BaTaO3 (space group Pm-3m) by PBE => Poisson's ratio ν<sub>H</sub> in the Hill approximation 0.275, v<sub>L</sub> (polycrystal) 5.897 km/s, transverse sound velocity v<sub>t</sub> of the polycrystalline aggregate 3.284 km/s, Debye temperature Θ<sub>D</sub> from the average sound velocity 452.5 K
TiGe (space group F-43m, cubic), in the unit cell of SnGe by r2SCAN => Poisson's ratio ν<sub>H</sub> in the Hill approximation 0.435, v<sub>L</sub> (polycrystal) 3.397 km/s, transverse sound velocity v<sub>t</sub> of the polycrystalline aggregate 1.153 km/s, Debye temperature Θ<sub>D</sub> from the average sound velocity 127.4 K
TaGe (space group Fm-3m, cubic), in the unit cell of HfGe by optB86b-vdW => Poisson's ratio ν<sub>H</sub> in the Hill approximation 0.291, v<sub>L</sub> (polycrystal) 3.959 km/s, transverse sound velocity v<sub>t</sub> of the polycrystalline aggregate 2.149 km/s, Debye temperature Θ<sub>D</sub> from the average sound velocity 263.6 K
ScIn3N4 (space group Pm-3m) by PBEsol => Poisson's ratio ν<sub>H</sub> in the Hill approximation 0.246, v<sub>L</sub> (polycrystal) 6.511 km/s, transverse sound velocity v<sub>t</sub> of the polycrystalline aggregate 3.780 km/s, Debye temperature Θ<sub>D</sub> from the average sound velocity 538.5 K
double perovskite Cs<sub>2</sub>NaLaCl<sub>6</sub> by RPBE => Poisson's ratio ν<sub>H</sub> in the Hill approximation 0.294, v<sub>L</sub> (polycrystal) 3.179 km/s, transverse sound velocity v<sub>t</sub> of the polycrystalline aggregate 1.716 km/s, Debye temperature Θ<sub>D</sub> from the average sound velocity 172.2 K
zinc-blende CdS (space group F-43m) by r2SCAN+rVV10 => Poisson's ratio ν<sub>H</sub> in the Hill approximation 0.384, v<sub>L</sub> (polycrystal) 4.207 km/s, transverse sound velocity v<sub>t</sub> of the polycrystalline aggregate 1.824 km/s, Debye temperature Θ<sub>D</sub> from the average sound velocity 209.4 K; vs observed: CdS (P63mc): longitudinal speed of sound = 4.5 km/s (300 K); CdS (hexagonal, P63mc): Poisson's ratio = 0.38 (293 K, polycrystal average from single-crystal data); CdS (wurtzite, P63mc): transverse speed of sound = 1.84 km/s, Debye temperature = 219 K (0 K)
Li<sub>3</sub>P (space group Fm-3m, cubic) by PBEsol => Poisson's ratio ν<sub>H</sub> in the Hill approximation 0.171, v<sub>L</sub> (polycrystal) 7.696 km/s, transverse sound velocity v<sub>t</sub> of the polycrystalline aggregate 4.848 km/s, Debye temperature Θ<sub>D</sub> from the average sound velocity 674.5 K
cubic ZrO2 (space group Fm-3m) by LDA => Poisson's ratio ν<sub>H</sub> in the Hill approximation 0.311, v<sub>L</sub> (polycrystal) 8.148 km/s, transverse sound velocity v<sub>t</sub> of the polycrystalline aggregate 4.269 km/s, Debye temperature Θ<sub>D</sub> from the average sound velocity 646.6 K; vs observed: Poisson's ratio = 0.32 (cubic, ceramic, cubic form); ZrO2 (phase not stated): longitudinal speed of sound = 7020 m/s (ceramic, sample density 5.70 g/cm3), transverse speed of sound = 3660 m/s (ceramic, sample density 5.70 g/cm3)
Ta3WC4 (space group Pm-3m) by r2SCAN+D3(BJ)+SOC => Poisson's ratio ν<sub>H</sub> in the Hill approximation 0.223, v<sub>L</sub> (polycrystal) 6.758 km/s, transverse sound velocity v<sub>t</sub> of the polycrystalline aggregate 4.033 km/s, Debye temperature Θ<sub>D</sub> from the average sound velocity 601.2 K
vacancy-ordered double perovskite Rb<sub>2</sub>SnBr<sub>6</sub> by PBEsol => Poisson's ratio ν<sub>H</sub> in the Hill approximation 0.281, v<sub>L</sub> (polycrystal) 2.254 km/s, transverse sound velocity v<sub>t</sub> of the polycrystalline aggregate 1.244 km/s, Debye temperature Θ<sub>D</sub> from the average sound velocity 128.3 K
ordered Sc<sub>0.75</sub>Al<sub>0.25</sub>N (space group Pm-3m, cubic) by PBE => Poisson's ratio ν<sub>H</sub> in the Hill approximation 0.191, v<sub>L</sub> (polycrystal) 9.994 km/s, transverse sound velocity v<sub>t</sub> of the polycrystalline aggregate 6.177 km/s, Debye temperature Θ<sub>D</sub> from the average sound velocity 915.6 K
SiSn (space group F-43m) by LAK => Poisson's ratio ν<sub>H</sub> in the Hill approximation 0.212, Vickers hardness (empirical model) 6.542 GPa, v<sub>L</sub> (polycrystal) 5.252 km/s, transverse sound velocity v<sub>t</sub> of the polycrystalline aggregate 3.176 km/s, Debye temperature Θ<sub>D</sub> from the average sound velocity 342.7 K
L12 LuAl<sub>3</sub> by rev-vdW-DF2 => Poisson's ratio ν<sub>H</sub> in the Hill approximation 0.184, v<sub>L</sub> (polycrystal) 5.340 km/s, transverse sound velocity v<sub>t</sub> of the polycrystalline aggregate 3.324 km/s, Debye temperature Θ<sub>D</sub> from the average sound velocity 415.0 K
face-centered cubic Pd by PBEsol (remark: doubtful) => Poisson's ratio ν<sub>H</sub> in the Hill approximation 0.382, v<sub>L</sub> (polycrystal) 4.773 km/s; vs observed: Poisson's ratio = 0.39 (fcc), longitudinal speed of sound = 4.54 km/s (fcc, 293 K)
HfO<sub>2</sub> (space group Pa-3, cubic) by PBEsol => Poisson's ratio ν<sub>H</sub> in the Hill approximation 0.317, v<sub>L</sub> (polycrystal) 6.228 km/s, transverse sound velocity v<sub>t</sub> of the polycrystalline aggregate 3.224 km/s, Debye temperature Θ<sub>D</sub> from the average sound velocity 479.9 K; vs observed: HfO2 (P21/c): Debye temperature = 484 K (polycrystal, from elastic constants, from sonic-resonance elastic moduli); HfO2 (phase not stated): Poisson's ratio = 0.2
Bi<sub>2</sub>O<sub>3</sub> (space group Fd-3m, cubic) by r2SCAN+D3(BJ) => Poisson's ratio ν<sub>H</sub> in the Hill approximation 0.275